DFT results

ordered PbS0.5Se0.5 [R-3m] by DFT-PBE → volume per atom 29 Å^3/atom
Al5P3As2 [R3m] by GFN1-xTB (tight binding) (remark: without LO-TO splitting) → highest-frequency Γ mode without LO–TO splitting 431 cm^-1
HfZrGe2O8 [I-4], (001) biaxial strain, ε = -1.5% by DFT-PBE (remark: doubtful) → harmonic mean of the directional hole effective masses 1.484 m_e, E_strain 7.415 meV/atom
indium copper oxide InCu7O4 [C2/m], under uniaxial strain of +1% in the [001] direction by MACE-MPA-0+D3(BJ) (machine-learned potential) → E_strain 0.071 meV/atom, σ (uniaxial, tension positive) 0.160 GPa
ordered PbS0.6Se0.4 [Imm2] by DFT-PBE → calculated E_g 0.5 eV
PtNi2GeSi2 [Pmm2], external pressure of 16 GPa by DFT-PBEsol → a-axis length 3.110 Å, unit-cell edge length b 3.223 Å, cell length c 14.32 Å, mass per unit volume 10.21 g cm⁻³, average distance from each atom to its closest neighbor 2.283 Å, shortest Si nearest-neighbour distance 2.211 Å
magnesium germanium nitride [P-6m2] by PET-OMat-S (machine-learned potential) → volume per atom 11 Å^3/atom
SnSi4C5 [R3m] by PET-OMat-S (machine-learned potential) → formation energy from the elements 0.1 eV per atom
Sn6S3Se2Te [P4/mmm] by PET-MAD-S 1.6 (machine-learned potential) (remark: without LO-TO splitting) → highest-frequency Γ mode without LO–TO splitting 184 cm^-1
bismuth ruthenium aluminum oxide BiRu2AlO6 [R3] by DFT-PBE → D(E) averaged from about 0.2 eV below to about 0.2 eV above E_F 0.920 states/eV per atom
chromium(III) nitride [I4/mmm], strained +1.5% in shear between [110] and [001] by DFT-PBE → average distance from each atom to its closest neighbor 2.060 Å, shortest N nearest-neighbour distance 2.060 Å, maximum first-shell N–neighbour separation r_max 2.073 Å
ordered Ge0.375Si0.625 [Cm], under uniaxial strain of +2% in the [100] direction by DFT (LDA) (remark: doubtful: the gap is so narrow that the bands may be inverted) → electron effective mass 0.28 m_e
In2SbCl [Pmn21], under uniaxial strain of +1% in the [010] direction by DFT-PBEsol → a-axis length 4.517 Å, unit-cell edge length b 9.338 Å, cell length c 5.474 Å, mass per unit volume 5.565 g cm⁻³, average distance from each atom to its closest neighbor 2.706 Å, shortest In nearest-neighbour distance 2.598 Å
In2AlN3 [Imm2], -1.2% uniaxial strain along [001] by HSE06@PBE → calculated smallest direct gap 1.609 eV
WMoSe3Te [P3m1] by GLLB-SC → calculated smallest direct gap 1.213 eV
titanium [Im-3m] by CHGNet 0.3.0 (machine-learned potential) → volume per atom 17 Å^3/atom [lab value: volume = 17.68 Å³/atom (298 K, diffraction)]
Ge2NBr, ultrathin sheet by PW91 → valence band maximum below the vacuum level 4.9 eV
hexagonal close-packed aluminium by r2SCAN+D3(BJ) → D(E) averaged from about 0.2 eV below to about 0.2 eV above E_F 0.377 states/eV per atom, mean magnitude of the group velocity on the Fermi surface 15.20 10⁵ m/s, G_VRH 33.54 GPa, VRH-averaged elastic modulus E 89.82 GPa, C11 152.0 GPa, C12 69.41 GPa [lab value: Al (Fm-3m): Young's modulus = 69 GPa (293 K); Al (fcc, Fm-3m): shear modulus = 25 GPa (298 K)]
Y3InC [Pm-3m], +2.4% biaxial strain in the (110) plane by DFT-PBEsol → E_strain 14.55 meV/atom, mean in-plane stress σ_∥ (positive = tensile) 4.252 GPa
germanium(II) selenide, ultrathin sheet, in the unit cell of GeS by HSEsol → calculated E_g 0.4 eV
MgAg6Cl8 [Fm-3m] by DFT-PBEsol → volume per atom 21 Å^3/atom
B6P5N [Cm] by GFN1-xTB (tight binding) → volume per atom 11 Å^3/atom
TiTaNb2Ru4 intermetallic [Amm2] by MS2 → D(E) averaged from about 0.2 eV below to about 0.2 eV above E_F 0.931 states/eV per atom
niobium vanadium nitride Nb4VN5 [P-6m2], (0001) biaxial strain, ε = +2% by revTPSS → D(E) averaged from about 0.2 eV below to about 0.2 eV above E_F 0.143 states/eV per atom